C4H6Cl2N2OV (P-1): theory against experiment

Volume: measured: 13.76 Å³/atom (120 K, diffraction) | calculated: r²SCAN+D3(BJ) 12.86 Å³/atom; HSE06+D3 13.64 Å³/atom; r²SCAN+rVV10 12.63 Å³/atom; PET-OMat-S+D3(BJ) (machine-learned potential) 13.31 Å³/atom; rVV10 13.01 Å³/atom